Calculated properties

* Fe2Co (P-3m1): EAM (force field) (remark: without LO-TO splitting) highest zone-center phonon frequency 294 cm⁻¹
* α-O (C2/m), under 3 GPa: MN15-L largest spin moment on one atom 0.841 μB
* monoclinic Pt3S2Se3Te (Cm): rev-vdW-DF2 (remark: doubtful: it includes the strain energy of another functional's geometry) formation energy -0.38 eV per atom
* trigonal Al3InN2P2 (P3m1): DFT-PBEsol elastic constant C44 40.84 GPa, Poisson's ratio (Hill average) 0.311, Vickers hardness (empirical estimate) 7.238 GPa, longitudinal speed of sound in a polycrystal 6.958 km/s, transverse speed of sound in a polycrystal 3.646 km/s, elastic Debye temperature 477.4 K
* hexagonal Ga3Ge2Mg3Ru (P-62m): DFT-r2SCAN volume 17.2 Å³ per atom
* monoclinic PSbSnZn (Cc): B3LYP theoretical band gap 0.79 eV
* rhombohedral LuNaTe2 (R-3m): DFT-r2SCAN static dielectric constant 13.7
* ilmenite-type MgGeO3 (R-3): DFT-PBEsol volume 9.8 Å³ per atom [experiment: volume = 9.67 Å³/atom (diffraction)]